Q: What does r²SCAN give for neutral fluorine in an interstitial position (F_{i}) in orthorhombic UBaO4 [Pbcm] (simulation box of 24 atoms)?
A: The total magnetic moment per cell is 0.998 μ_B and the maximum spin magnetic moment on a single atom is 0.613 μ_B.

Task: estimate the HISS result for a (100)-oriented film of AlZn2Cu5 (film thickness ca. 7 Å, Miller indices {110} referred to the underlying tetragonal lattice).
Answer: theoretical electronic band gap 0.00 eV

Task: estimate the MS0 result for a substitutional phosphorus impurity at the selenium site (PSe) (site 5 of 5) in trigonal Ga8Te3Se5 [P3m1] (6.67% P-doped) (remark: doubtful: the moment doesn't fit the electron count, so bands are partly filled on this k-mesh).
Answer: total magnetic moment per cell 0.556 μ_B and maximum spin magnetic moment on a single atom 0.085 μ_B

Q: What does SOGGA give for Ru substituting for Nb in WC-type NbN [P-6m2] (1 in 18)?
A: The DOS within ~0.4 eV of EF is 0.181 states/eV per atom.

Q: What does GGA-PBEsol give for a (0001)-oriented film of In3Zr3Sc (~12 Å thick, indexed on the ordered crystal's axes, outermost In replaced by Al)?
A: The mean nearest-neighbour distance is 2.942 Å, the vertical distance between the top and bottom atoms is 9.704 Å and the minimum distance d_min from a substitution site to any atom in the rest of the slab is 2.884 Å.

Task: estimate the OFR2 result for a neutral Zn vacancy (next to 4 Al and 8 Zn) in Zn7Al [C2/m] (32-atom cell, Al-rich) (remark: doubtful: it includes the strain energy of another functional's geometry).
Answer: E_f 0.35 eV

Q: What does PET-OMAD-S+D3(BJ) (machine-learned potential) give for monoclinic ZnCa2NAs [P2_1/m]?
A: The E_f is -1.00 eV atom⁻¹.

Task: estimate the r²SCAN result for Ag substituting for Fe (site 1 of 4) in Fe4Co7Pt3 [P4mm] (25% Ag).
Answer: doped-site bond distance d_avg, averaged over the 8 nearest neighbours 2.754 Å

Task: estimate the PBEsol+D3 result for a 2D slab of Ga4In2Te3S3 (remark: doubtful).
Answer: ionisation energy 5.59 eV

Q: What does r2SCAN+SOC give for a substitutional cadmium impurity at the bismuth site (CdBi) in tetragonal BiPd6Zr [P4/mmm] (1 out of 4)?
A: The DOS within ~0.4 eV of EF is 0.309 states/eV per atom.

Task: estimate the PET-OMAD-S (machine-learned potential) result for neutral lithium in an interstitial position (Li_{i}) in monoclinic Cd2MgSeTe2 [C2] (24-atom simulation cell, with respect to the elemental phases).
Answer: E_f -0.77 eV

Task: estimate the HSE06+D3(BJ) result for a 2D slab of monoclinic VHf2S4Te2 [C2/m] (1 ML).
Answer: theoretical electronic band gap 0.00 eV

Task: estimate the PBEsol+DMFT result for ZrMoGe [Pnma].
Answer: maximum dynamically screened moment of a d shell in the paramagnetic state 0.099 μ_B, largest instantaneous d-shell magnetic moment 1.739 μ_B and effective mass enhancement 1.063

Task: estimate the TPSS result for Al substituting for Sn in cotunnite-type SnCl2 [Pnma] (1 in 8) (remark: doubtful: it includes the strain energy of another functional's geometry).
Answer: energy of substitution -0.05 eV

Q: What does r2SCAN+rVV10 give for tetragonal Cd5S4Te(100) surface [I-4m2] (4.2 Å thick layer)?
A: The theoretical direct gap Eg,dir is 1.796 eV.
In experiments on CdS0.8Te0.2 (alloy, wurtzite, P63mc), the optical gap is 2.0 eV (film, direct allowed transition, optical transmission).

Task: estimate the HSE result for a substitutional iron impurity at the palladium site (FePd) in tetragonal Al4Au3PdY2 [P-4m2] (1 out of 4) (remark: doubtful: it includes the strain energy of another functional's geometry).
Answer: energy of substitution 1.91 eV

Task: estimate the GGA-PBEsol result for monoclinic SnPb4S4Se [C2/m].
Answer: theoretical energy of the lowest unoccupied state relative to the highest occupied state 0.017 eV

Q: What does GW (G₀W₀@r2SCAN) give for a substitutional tantalum impurity at the vanadium site (Ta_{V}) in α-V2Cu3O8 [P-1] (1 out of 4)?
A: The theoretical largest gap near EF is 2.652 eV and the theoretical energy of the lowest unoccupied state relative to the highest occupied state is 2.652 eV.
When undoped V2Cu3O8 (P-1) is measured, the band gap is 2.18 eV (powder, diffuse reflectance).

Q: What does M08-HX give for cubic AlPtTa [F-43m]?
A: The theoretical largest gap near EF is 3.749 eV and the theoretical energy of the lowest unoccupied state relative to the highest occupied state is 3.749 eV.

Q: What does HSE give for trigonal ZnCdMg2Se4(11-20) surface [P3m1] (6.3 Å thick layer)?
A: The γ_surf is 0.38 J/m2.

Q: What does PET-OMat-S (machine-learned potential) give for CaCu4As2 [P42/mnm]?
A: The E_f is -0.36 eV atom⁻¹.

Q: What does MACE-MPA-0 (machine-learned potential) give for hexagonal VHf6Sb2 [P-62m]?
A: The Hill shear modulus is 45.04 GPa, the Hill-averaged Young's modulus is 118.0 GPa, the C11 is 153.9 GPa, the C12 is 78.88 GPa, the C13 is 84.06 GPa and the C33 is 129.9 GPa.

Q: What does PET-OMat-S (machine-learned potential) give for monoclinic Cd2Ag3CuSi2Te8 [C2]?
A: The E_f is -0.18 eV atom⁻¹.

Q: What does MVS give for a substitutional lead impurity at the niobium site (PbNb) in hexagonal Au2Nb [P6/mmm] (1 out of 9)?
A: The DOS within ~0.4 eV of EF is 0.472 states/eV per atom.

Task: estimate the r²SCAN result for neutral argon in an interstitial position (Ar_{i}) in orthorhombic ZnCu2GeS2Se2 [Fmm2] (simulation box of 40 atoms).
Answer: largest atomic shift in the host crystal 1.565 Å

Task: estimate the GGA-PBEsol result for monoclinic AgScF4(010) surface [P2_1/c] (12.9 Å thick layer).
Answer: γ_surf 0.51 J/m2

Q: What does r2SCAN+D3(BJ)-ATM+SOC give for the neutral lanthanum self-interstitial (La_{i}) in monoclinic Lu3Y2LaO9 [Cm] (simulation box of 30 atoms)?
A: The theoretical largest gap near EF is 2.614 eV and the theoretical energy of the lowest unoccupied state relative to the highest occupied state is 0.000 eV.

Q: What does HSE give for Cd substituting for Ga in BaSbGaS4 [P21/m] (1 in 4) (remark: doubtful: it includes the strain energy of another functional's geometry)?
A: The energy of substitution is 2.66 eV.

Task: estimate the GGA-PBEsol result for the (100) surface of PdF4 [Fdd2] (13.8 Å film).
Answer: γ_surf 0.90 J/m2

Task: estimate the PET-OMAD-S (machine-learned potential) result for a substitutional selenium impurity at the tellurium site (SeTe) (site 2 of 3) in monoclinic Sc5Te8 [C2/m] (1 out of 16).
Answer: energy of substitution -0.71 eV

Task: estimate the r2SCAN+SOC result for rhombohedral AlInTe3 [R3m].
Answer: DOS within ~0.4 eV of EF 0.279 states/eV per atom

Q: What does HISS give for a (110)-oriented film of SnCsS3 (thickness ~7 Å, Se replacing the outermost S atoms)?
A: The theoretical electronic band gap is 3.38 eV.